First-principles data

| Formula | Space group | System | Theory | Remark | Result | experiment |
|---|---|---|---|---|---|---|
| NbWMo2Se8 | P-6m2, #187 | arsenic on the selenium site (site 4 of 4), 1 in 24 | r²SCAN+D3(BJ) | - | density of states within about 0.4 eV of the Fermi level 0.324 states/eV per atom | - |
| Nb2VSnO8 | Imm2, #44 | - | LDA | - | formation energy -2.66 eV per atom | - |
| B3 zinc monoxide | - | (110) facet, 11.3 Å film | LDA | - | electron affinity 5.22 eV | ZnO (P63mc): electron affinity = 4.5 eV |
| YScInN3 | I4mm, #107 | - | GGA-PBE | - | lattice constant a 3.337 Å; lattice constant c 14.14 Å; density 6.132 g/cm³; mean distance to the nearest neighbour 2.272 Å; shortest distance between two atoms 2.227 Å | - |
| niobium(IV) selenide (NbSe2) | - | sheet | GGA-PBE | - | work function 4.96 eV | - |
| lautite (CuAsS) | Pnma, #62 | (100) facet, 11.3 Å film | PET-MAD-S 1.6 (machine-learned potential) | - | surface energy 0.43 J/m² | - |
| rocksalt indium mononitride | - | neutral vacancy on the indium sublattice, 32-atom cell | WC | doubtful | density of states within about 0.4 eV of the Fermi level 0.385 states/eV per atom | - |
| GeSSe | P3m1, #156 | neutral vacancy on the sulfur sublattice (site 2 of 2), 24-atom cell | LDA | - | net spin moment of the cell 0.000 μB; largest spin moment on one atom 0.000 μB | - |
| MgZnSSe | P3m1, #156 | (11-20) facet, 10.1 Å film | PBE0@PBE | - | electron affinity 2.99 eV | - |
| zinc tin trioxide (ZnSnO3) | C2/m, #12 | - | GGA-PBEsol | - | lattice constant a 12.85 Å; lattice constant b 3.234 Å; lattice constant c 6.060 Å; density 6.309 g/cm³; mean distance to the nearest neighbour 1.957 Å; β of the conventional cell 104.0 ° | - |
| CoCuAl2 | Pmc21, #26 | (010) facet, 5.1 Å film | GGA-PBE | - | mean distance to the nearest neighbour 2.434 Å; distance between the film's outermost nuclei 3.905 Å; shortest distance between two atoms 2.412 Å | - |
| Ga2NAs | R3m, #160 | - | PBE+D3 | - | formation energy -0.12 eV per atom | - |
| TiNbCN | R3m, #160 | - | GGA-PBEsol | - | formation energy -1.23 eV per atom | - |
| CdIn2 | C2/m, #12 | - | GGA-PBE | doubtful | density of states within about 0.2 eV of the Fermi level 0.475 states/eV per atom; mean Fermi velocity 11.35 10⁵ m/s | - |
| Mo2WGeSi5 | Cm | - | LDA (VWN) | doubtful: it includes the strain energy of another functional's geometry | energy of mixing from W3GeSi5 and Mo3GeSi5 in the Cm structure -3.739 meV/atom | - |
| HgMg3S2Se2 | P3m1, #156 | arsenic on the selenium site (next to 1 Hg and 3 Mg), 25% As | r²SCAN | - | theoretical widest gap near the Fermi level 0.708 eV; theoretical gap between filled and empty levels 0.000 eV | - |
| TaWN2 | Pmm2, #25 | neutral vacancy on the tantalum sublattice, 32-atom cell, from the pure elements | GGA-PBEsol | - | formation energy 0.17 eV | - |
| La2HfTiO7 | Imma, #74 | - | PW91 | - | energy of mixing from La2Ti2O7 and La2Hf2O7 in the Fd-3m structure 3.131 meV/atom | - |
| In2AlN3 | P3m1, #156 | germanium on the aluminum site (site 2 of 2), 1 in 6 | GGA-PBEsol | - | substitution energy 2.91 eV | - |
| α-molybdenum digermanide | - | (010) facet, 7.0 Å film | PET-OMAD-S (machine-learned potential) | - | surface energy 2.01 J/m² | - |
| Si3C | P-4m2, #115 | aluminum on the silicon site (next to 4 Si), 4.17% Al | GGA-PBE | - | density of states within about 0.4 eV of the Fermi level 0.207 states/eV per atom | - |
| bcc elemental iron | Im-3m, #229 | silver on a lattice site, 1 in 32 | r²SCAN | - | substitution energy 1.18 eV | - |
| TiO2 | P3121 | - | GGA-PBE | - | volume 20.2 Å³ per atom | TiO2 (P42/mnm): volume = 10.41 Å³/atom (diffraction) |
| Zn3SnTe4 | Pm-3m | - | PET-MAD-S 1.6 (machine-learned potential) | doubtful: the cell and its end members may not have kept one structure | energy of mixing from SnTe and ZnTe in the Fm-3m structure 34.73 meV/atom | - |
| Pt2Pd2GeSi3 | Pm, #6 | - | GGA-PBEsol | - | density of states within about 0.4 eV of the Fermi level 0.269 states/eV per atom | - |
| tetragonal gamma-lithium aluminium oxide | - | (001) facet, 4.7 Å film | revTPSS | - | electron affinity 2.36 eV | - |
| YCoGa5 | P4/mmm, #123 | zirconium on the yttrium site, 1 in 4 | r²SCAN | - | density of states within about 0.4 eV of the Fermi level 0.316 states/eV per atom | - |
| clausthalite (lead monoselenide) | - | (110) facet, 8.8 Å film | r²SCAN+rVV10 | - | ionization potential 4.77 eV | - |
| ScZnAlO4 | R3m, #160 | - | MACE-MPA-0 (machine-learned potential) | - | shear modulus (Hill average) 22.37 GPa; Young's modulus (Hill average) 63.90 GPa; elastic constant C11 196.0 GPa; elastic constant C12 176.4 GPa; elastic constant C13 82.30 GPa; elastic constant C33 264.8 GPa | - |
| In3AlN4 | Pm, #6 | oxygen on the nitrogen site (next to 1 Al and 3 In), 1 in 16 | WC | - | theoretical gap between filled and empty levels 0.000 eV | - |
| wurtzite GaP | P63mc | - | GGA-PBE | - | lattice constant a 3.880 Å; lattice constant c 6.394 Å | GaP (P63mc): a = 3.839, c = 6.34 Å (nanostructure, powder X-ray diffraction) |
| niobium monoboride (NbB) | - | (001) film, about 8 Å thick | GGA-PBE | - | lattice constant a 3.303 Å; lattice constant b 8.756 Å; mean distance to the nearest neighbour 2.065 Å; height between the outermost atoms 6.200 Å | - |